{"compound": "Ba2PdMoTe4", "space_group": "No. 2", "method": "r²SCAN", "crystal density [g/cm³]": 5.97, "energy above the convex hull of competing phases [meV atom⁻¹]": 90, "cohesion energy [eV per atom]": 4.00, "total DOS at the Fermi energy [per eV per atom]": 0.14}
{"compound": "Sc2Rh5AlB2", "space_group": "P4/mmm", "method": "r²SCAN", "formation energy per atom [eV per atom]": -0.70}
{"compound": "Sc2Si", "space_group": "No. 140", "method": "r²SCAN", "crystal density [g/cm³]": 3.22, "cohesion energy [eV per atom]": 4.85, "total DOS at the Fermi energy [per eV per atom]": 0.675}
{"compound": "Y2ZrN2S2", "space_group": "P21/m", "method": "r²SCAN+rVV10", "volume [Å3/atom]": 18.2}
{"compound": "HfNiAs2", "space_group": "No. 131", "method": "r²SCAN+rVV10", "volume [Å3/atom]": 16.9}
{"compound": "AlBSF4", "space_group": "No. 14", "method": "r²SCAN+rVV10", "net magnetization [μB/atom]": 0.00}
{"compound": "Ti3N", "space_group": "No. 65", "method": "r²SCAN", "net magnetization [μB/atom]": 0.00}
{"compound": "RuWO4N", "space_group": "No. 2", "method": "r²SCAN+rVV10", "calculated minimum vertical gap between the valence and conduction bands [eV]": 0.29}
{"compound": "Cu5FeIn6O13", "space_group": "No. 187", "system": "element: Fe", "method": "PBEsol+U+V", "average linear-response Hubbard U [eV]": 6.31, "mean extended Hubbard parameter V for metal–ligand pairs (linear response) [eV]": 1.24, "d-projected weight at the valence-band maximum (VBM) within PBEsol+U+V [%]": 73}
{"compound": "CrRuO4", "space_group": "C2/m", "method": "r²SCAN+U", "net magnetization [μB/atom]": 0.06}
{"compound": "BiBO3", "space_group": "R3m", "method": "r²SCAN+rVV10", "volume [Å3/atom]": 11.9, "observed": "BiBO3 (P21/c): volume = 13.07 Å³/atom (diffraction)"}
{"compound": "Ni2InSb3", "space_group": "No. 20", "method": "r²SCAN+rVV10", "formation energy per atom [eV per atom]": -0.03}
{"compound": "Be9BO9N", "space_group": "No. 25", "method": "r²SCAN", "net magnetization [μB/atom]": 0.00}
{"compound": "CsGa3Te8Cl12", "space_group": "No. 1", "system": "start: HSE06", "method": "derived from G0W0 from HSE06", "G0W0 correction to the HSE06 band gap [eV]": 0.73}
{"compound": "Cr7Ge", "space_group": "No. 139", "method": "r²SCAN", "calculated band gap [eV]": 0.00}
{"compound": "Ca2Bi2(PO4)3Cl", "space_group": "No. 1", "method": "r²SCAN", "shear modulus G [GPa]": 33, "tensile modulus [GPa]": 84}
{"compound": "ZrSnGe", "space_group": "No. 63", "method": "r²SCAN", "formation energy per atom [eV per atom]": -0.48}
{"compound": "Ni4RhIn", "space_group": "No. 156", "method": "r²SCAN", "formation energy per atom [eV per atom]": 0.03}
{"compound": "Ca2CuSe3", "space_group": "No. 14", "method": "r²SCAN", "volume [Å3/atom]": 23.6}
{"compound": "Mo2Mn2CuAl2B2", "space_group": "Cmmm", "method": "r²SCAN", "volume [Å3/atom]": 12.2}
{"compound": "FeAl3N4", "space_group": "No. 111", "method": "HSE", "calculated band gap [eV]": 2.08}
{"compound": "YThAu2AlSn", "space_group": "No. 115", "method": "r²SCAN", "volume [Å3/atom]": 25.6}
{"compound": "BeCr2O4", "space_group": "Fd-3m", "system": "(100) surface", "method": "r²SCAN", "surface formation energy [J m-2]": 1.59}
{"compound": "LiFeAlH6", "space_group": "P312", "method": "r²SCAN", "remark": "the crystal is unstable", "reaction energy for H2 evolution [eV per molecule]": 0.06}